Computed values

compound, symmetry, theory, cell volume per atom [Å^3/atom], lab value
Zn3Si2GeN6, C2/m, LDA, 8.7, -
defect stannite HgIn2Te4, -, r2SCAN, 36.0, HgIn2Te4 (I-4): volume 33.81 Å³/atom (diffraction)